C12H18N8O2 (P-1): calculated and measured properties

### Volume
| source | value | notes |
|---|---|---|
| r²SCAN+rVV10 | 8.97 Å³/atom | calculated |
| experiment | 9.44 Å³/atom | 123 K, diffraction |